First-principles data

Q: What does r²SCAN+rVV10 give for Pa2ScTe6Tl3 (C2/m, #12)?
A: The calculated band-gap energy is 0.00 eV.

Task: estimate the r²SCAN+U result for CsNiNbO2F4 (C2).
Answer: calculated band-gap energy 3.56 eV

Q: What does HSE06 hybrid DFT give for O24P6Sb2TiV3 (P1, #1)?
A: The calculated band-gap energy is 1.70 eV.

Task: estimate the r2SCAN meta-GGA result for B6TaTi4 (Cmmm, #65).
Answer: calculated band-gap energy 0.00 eV

Q: What does HSE06 hybrid DFT give for Cs3TmY2S6 (C2/m) (remark: 4f levels left out)?
A: The calculated band-gap energy is 3.04 eV.

Task: estimate the r2SCAN meta-GGA result for Cr5InSe8 (F-43m, #216).
Answer: calculated band-gap energy 0.00 eV

Task: estimate the r2SCAN meta-GGA result for Sc3PdPtIn3 (P-6).
Answer: calculated band-gap energy 0.00 eV

Q: What does r2SCAN meta-GGA give for Mg5PtRh4 (P4/mmm, #123)?
A: The calculated band-gap energy is 0.00 eV.

Q: What does r2SCAN meta-GGA give for Ac2O4Pt (Cmce, #64)?
A: The calculated band-gap energy is 0.64 eV.

Q: What does HSE06 hybrid DFT give for CuMnCr2O6 (R3)?
A: The calculated band-gap energy is 1.92 eV.

Task: estimate the HSE06 hybrid DFT result for C4Fe5Sc2 (Fmmm, #69).
Answer: calculated band-gap energy 0.00 eV

Task: estimate the r2SCAN meta-GGA result for Ga5MgZn4 (C2/m, #12).
Answer: calculated band-gap energy 0.00 eV

Q: What does r2SCAN meta-GGA give for Cl3K2N3O5Ru (P21/m, #11)?
A: The calculated band-gap energy is 2.44 eV.

Task: estimate the HSE06 hybrid DFT result for CaRh2 (Fd-3m).
Answer: calculated band-gap energy 0.00 eV
In the lab, it shows a band gap of 0 eV (a metal, no gap).

Q: What does HSE06 hybrid DFT give for LuSb2O4I (P4/mmm)?
A: The calculated band-gap energy is 1.44 eV.

Task: estimate the HSE06 hybrid DFT result for Bi2CoO6Sn (P21/c, #14).
Answer: calculated band-gap energy 3.79 eV

Task: estimate the r2SCAN meta-GGA result for AuCd2La (Cmcm, #63).
Answer: calculated band-gap energy 0.00 eV

Q: What does HSE06 hybrid DFT give for Ga(NH3)2Cl3 (C2/m)?
A: The calculated band-gap energy is 4.85 eV.

Q: What does HSE06 hybrid DFT give for EuMgF4 (Cmcm)?
A: The calculated band-gap energy is 3.16 eV.

Q: What does HSE06 hybrid DFT give for C16H24CoN2O14S2 (P-1, #2)?
A: The calculated band-gap energy is 2.34 eV.

Q: What does HSE06 hybrid DFT give for Co2O7Ta2 (C2/m, #12)?
A: The calculated band-gap energy is 4.26 eV.

Task: estimate the r2SCAN meta-GGA result for B24Ba3Y (P4/mmm, #123).
Answer: calculated band-gap energy 0.00 eV

Q: What does HSE06 hybrid DFT give for F6MgNi (R-3m, #166)?
A: The calculated band-gap energy is 4.25 eV.

Q: What does r2SCAN meta-GGA give for Ga2Mn2Zn (C2/m, #12)?
A: The calculated band-gap energy is 0.00 eV.

Task: estimate the GW (G0W0@r²SCAN) result for double perovskite Ba2CoO6W.
Answer: calculated band-gap energy 2.36 eV
In the lab, it shows an optical gap of 2.32 eV (powder, surface photovoltage at room temperature).

Task: estimate the HSE06 hybrid DFT result for NSbSr4Te (Cmcm, #63).
Answer: calculated band-gap energy 1.17 eV

Task: estimate the HSE06 hybrid DFT result for Ac2MgS6Ti (C2/m, #12).
Answer: calculated band-gap energy 1.81 eV

Task: estimate the r2SCAN meta-GGA result for rubidium tetratitanate (C2/m, #12).
Answer: calculated band-gap energy 3.55 eV

Task: estimate the r2SCAN meta-GGA result for PaPt2Zn (R-3m, #166).
Answer: calculated band-gap energy 0.00 eV

Task: estimate the HSE06 hybrid DFT result for CsMnTe3Y (Cmcm, #63).
Answer: calculated band-gap energy 2.23 eV

Task: estimate the r2SCAN meta-GGA result for sodium bismuth sulfide (R-3m, #166).
Answer: calculated band-gap energy 1.82 eV
As measured, NaBiS2 (alloy, Fm-3m) has a band gap of 1.4 eV (nanostructure, optical absorption).

Task: estimate the r2SCAN meta-GGA result for Sc2CoNiAl (Imm2).
Answer: calculated band-gap energy 0.00 eV